First-principles data

Experimentally, WN (phase not stated) has a density of 15940 kg/m³.
Task: estimate the DFT-PBEsol result for WN in P63mc.
Answer: density 16.42 g/cm³, mean distance to the nearest neighbour 2.155 Å, lattice constant a 5.675 Å, lattice constant c 5.740 Å and mean distance from the W site to its 6 nearest neighbours 2.180 Å

As measured, CsPbBr1.5I1.5 (alloy, Pnma) has a band gap of 2.17 eV (film, 295 K, optical absorption).
Q: What does HSE06@PBE give for ordered CsPbBr1.5I1.5 in Pmm2, #25?
A: The calculated band gap is 2.1 eV.

Q: What does DFT (r2SCAN) give for PbSi7C8 in Pm, #6?
A: The formation energy is 0.0 eV per atom.

Task: estimate the DFT-PBE result for CoPd3B2 in Fmm2, #42 (fixed CoNi3B2 cell).
Answer: magnetic moment 0.0 μB per atom